Within HSE06 hybrid DFT, FeS (#194) is found to have an elastic tensor component C44 of 99.80 GPa, a ν_VRH of 0.247, a longitudinal wave velocity of the polycrystalline aggregate of 6.721 km s⁻¹, a polycrystalline transverse sound velocity of 3.897 km s⁻¹ and a θD from the mean sound velocity of 546.4 K. Experiment gives FeS (tetragonal anti-PbO type, P4/nmm) a Debye temperature of 257 K (single crystal, calorimetric, relaxation calorimetry).

WO₂ (#60) (on the lattice of TiO2) was studied in LAK, where its density of states within about 0.4 eV of the Fermi energy equals 0.262 states/eV per atom.